[DFT (PBEsol)] Co11Pd3 (space group P3m1), +2.4% biaxial strain in the (0001) plane, other dimensions held: electronic density of states near the Fermi level (within about 0.4 eV) = 0.968 states/eV per atom, spin polarization ratio near the Fermi energy = -65.36 %, highest spin moment of any atom = 1.901 μB, average of the two in-plane principal stresses (tension taken as positive) = 11.31 GPa
[DFT (PBEsol)] double perovskite strontium copper tellurate: E_f = -1.87 eV atom⁻¹
[LAK] beta-tin Si (space group I41/amd): V/N = 14.9 A^3/atom [expt.: Si (Fd-3m): volume 20.02 Å³/atom (298 K, diffraction)]
[hybrid DFT (HSE06)] Sn2SSe, sheet: electron affinity = 3.09 eV
[DFT (PBE)] AuSn (space group P6_3/mmc): V/N = 29.0 A^3/atom
[hybrid DFT (HSE06)] Co3AlSnS2 (space group R-3m) (remark: doubtful: the step to a band edge, which was taken from another method's bands, may not hold here): theoretical Eg = 0.73 eV
[DFT (PBE)] BiO7TaY2 (space group Imma): V/N = 14.1 A^3/atom
[DFT (LDA)] TaMoCo4Ni2 (space group Amm2), +1.6% biaxial strain in the (010) plane: V/N = 11.4 A^3/atom
[DFT (PBE)] CdMgSe2 (space group R3m): V/N = 28.3 A^3/atom
[DFT (PBEsol)] AuB2C2In (space group P-3m1): theoretical Eg = 0.00 eV
[rVV10] BInN2 (space group P-6m2): V/N = 15.7 A^3/atom
[PBE+D3(BJ)] S4SnTi (space group P-3m1), +2.4% (0001) biaxial strain: cell parameter a = 3.615 Å, unit-cell edge length c = 11.14 Å, density = 3.883 g/cc, mean nearest-neighbour distance = 2.518 Å, minimum first-shell distance around Ti = 2.470 Å, first-shell Ti bond distance (max.) = 2.470 Å